Simulation summary

hexagonal BN by non-SCC DFTB+LJ (tight binding) -> theoretical bandgap 3.40 eV; vs experiment: band gap = 5.9 eV (hexagonal, direct)
Zr3Pd2Ni2Bi2As2 (Pm) by r2SCAN -> theoretical bandgap 0.00 eV
ordered Ta0.75Nb0.25N (Imm2), biaxially strained by +1% in the (010) plane, cell otherwise fixed by rSCAN -> theoretical bandgap 0.00 eV
Fe5Co6Ga (Cmmm) by vdW-DF-cx -> theoretical bandgap 0.00 eV
Ba3NdZn4 (P4/mmm) by PBEsol -> theoretical bandgap 0.00 eV
Ni2Cu4Al9 (P-3m1), at 5 GPa by HSE06 -> theoretical bandgap 0.00 eV
TiIr2Ge (Fm-3m) by vdW-DF2 -> theoretical bandgap 0.00 eV
USbBi (P4/nmm) by LDA -> theoretical bandgap 0.00 eV
XeF2 (I4/mmm), at a pressure of 8 GPa by HSE06+D3 -> theoretical bandgap 3.73 eV
coronene (C24H12), at a pressure of 3 GPa by HISS -> theoretical bandgap 2.85 eV; vs experiment: C24H12 (P21/c): optical gap = 2.8 eV (film, 100 nm, electron energy-loss spectroscopy)
BaAg2Sn3 (P6/mmm) by v2-sregTM -> theoretical bandgap 0.00 eV
MgRh4CoGa2 (P4/mmm), +3.6% shear strain between [001] and [110] by v2-sregTM -> theoretical bandgap 0.00 eV
CaSe2 (Pnnm) by GLLB-SC -> theoretical bandgap 2.95 eV
MnNi5Ga4 (P4/mmm), at a pressure of 5 GPa by PBEsol+SOC -> theoretical bandgap 0.00 eV
orthorhombic MgSiN2 (Pna21), uniaxial strain ∥ [001]: +1.6% by LDA -> theoretical bandgap 4.14 eV; vs experiment: unstrained MgSiN2 (Pna21): band gap = 5.6 eV (X-ray emission and absorption)
Ga2AlN3 (C2221) by HLE17 -> theoretical bandgap 3.04 eV; vs experiment: Ga2AlN3 (alloy, P63mc): band gap = 4.09 eV (film, photoluminescence peak)